Computed values

When O<sub>6</sub>PbSn<sub>2</sub>Zr (P4mm) is calculated with r2SCAN, the volume is 14.1 Å³/atom. When FeNi<sub>3</sub>S<sub>4</sub> (P-43m) (under biaxial strain of +2% in the (001) plane) is calculated with PBEsol, the volume is 16.5 Å³/atom. We ran PBEsol on Ba<sub>2</sub>BiLi<sub>2</sub>Sb (Imma) (under biaxial strain of -2% in the (001) plane) and found that its volume is 30.0 Å³/atom. We ran PBEsol on GeLi<sub>2</sub>S<sub>3</sub>SeSr (Cm) and found that its volume is 21.3 Å³/atom. When AuFeNi<sub>2</sub> (R-3m) (under biaxial strain of +1.5% in the (0001) plane) is calculated with EAM (force field), the volume is 13.1 Å³/atom. We ran PBEsol on Mg<sub>3</sub>S<sub>6</sub>Se<sub>2</sub>Zn<sub>5</sub> (P3m1) and found that its volume is 21.2 Å³/atom. When BeSe<sub>2</sub>Zn (Cm) (ε_[010] = +0.8%, uniaxial) is calculated with r2SCAN, the volume is 19.9 Å³/atom. When cubic O<sub>3</sub>SrV (Pm-3m) is calculated with vdW-DF2, the volume is 12.2 Å³/atom. In experiments on it, the volume is 11.35 Å³/atom (diffraction). We ran r2SCAN on Ag<sub>2</sub>LaPb<sub>2</sub> (I4/mmm) and found that its volume is 26.6 Å³/atom. When tetragonal CaNO2Ta (P4mm, #99) is calculated with PBEsol, the volume is 13.1 Å³/atom. We ran r2SCAN on Au<sub>2</sub>BiK<sub>4</sub>P (Amm2) (ε_[100] = +2%, uniaxial) and found that its volume is 32.5 Å³/atom. When Al<sub>4</sub>As<sub>5</sub>In<sub>2</sub>Sb (P3m1) (under biaxial strain of +1% in the (0001) plane) is calculated with HSE06, the volume is 26.1 Å³/atom. We ran PET-OMat-S (machine-learned potential) on ordered BaSn<sub>0.75</sub>Ge<sub>2.25</sub> (Cm) (ε_[001] = -1.6%, uniaxial) and found that its volume is 27.0 Å³/atom. We ran r2SCAN on CoGe2 (I4/mcm) and found that its volume is 13.7 Å³/atom. When GeN<sub>4</sub>SnZn<sub>2</sub> (Pmn2<sub>1</sub>) (under biaxial strain of +0.75% in the (010) plane) is calculated with PBEsol, the volume is 12.4 Å³/atom. When Hf<sub>2</sub>Rh<sub>2</sub>Zn (Immm) is calculated with vdW-DF-cx, the volume is 17.0 Å³/atom. We ran PBEsol on C<sub>2</sub>CaCoOs (I-4m2) and found that its volume is 12.8 Å³/atom. We ran PBEsol on HfO2 (Pca21) and found that its volume is 11.0 Å³/atom. Experimentally, HfO2 (P21/c) has a volume of 11.53 Å³/atom (diffraction). We ran rev-vdW-DF2 on ZnO (P3m1) and found that its volume is 12.1 Å³/atom. In experiments on ZnO (P63mc), the volume is 11.90 Å³/atom (298 K, diffraction). When CNNbTa (P2<sub>1</sub>/m) is calculated with PBEsol, the volume is 10.8 Å³/atom. We ran r2SCAN on CuNiRh<sub>4</sub>Ru<sub>6</sub> (P3m1) and found that its volume is 13.3 Å³/atom. We ran r²SCAN+D3(BJ) on thiourea (CH4N2S) phase VI (Pnma) (at 4 GPa) and found that its volume is 8.7 Å³/atom. When Ti2SiBiTe2 (P-4m2) is calculated with r²SCAN+D3(BJ), the volume is 21.1 Å³/atom. When C<sub>16</sub>H<sub>6</sub>F<sub>4</sub>N<sub>2</sub>O<sub>2</sub> (P2<sub>1</sub>/c) (P = 6 GPa) is calculated with r²SCAN+D3(BJ)-ATM, the volume is 8.3 Å³/atom. As measured, C16H6F4N2O2 (P21/c) at ambient pressure has a volume of 10.29 Å³/atom (100 K, diffraction).